Computed values

DFT (r2SCAN) run on Ta₂TiWCo₈ (space group P-4m2), at 4 GPa finished: lattice constant a = 4.721 Å, lattice constant c = 6.669 Å, density = 11.90 g/cm³, mean distance to the nearest neighbour = 2.478 Å, shortest distance from Co to its first shell of neighbours = 2.347 Å, longest distance from Co to its first shell of neighbours = 2.373 Å
r²SCAN+rVV10 run on GeBiTe₃ (space group P2₁/m) finished: lattice constant a = 7.214 Å, lattice constant b = 4.201 Å, lattice constant c = 10.42 Å, density = 7.076 g/cm³, mean distance to the nearest neighbour = 2.881 Å, β of the conventional cell = 99.22 °
r²SCAN+D3(BJ) run on C₄H₆N₄O₄ (space group R-3), at 2 GPa finished: lattice constant a = 22.78 Å, density = 1.939 g/cm³, mean distance to the nearest neighbour = 1.122 Å, shortest distance from O to its first shell of neighbours = 1.030 Å, longest distance from O to its first shell of neighbours = 1.259 Å, change in volume = -7.487 %; vs expt.: C4H6N4O4 (R-3) at ambient pressure: a = 23.093, c = 6.603 Å (293 K, diffraction)
DFT (r2SCAN) run on AuCuFe₂O₄ (space group P-6m2), -2.4% (0001) biaxial strain finished: lattice constant a = 2.959 Å, lattice constant c = 12.07 Å, density = 7.915 g/cm³, mean distance to the nearest neighbour = 1.952 Å, shortest distance from Au to its first shell of neighbours = 2.061 Å, longest distance from Au to its first shell of neighbours = 2.061 Å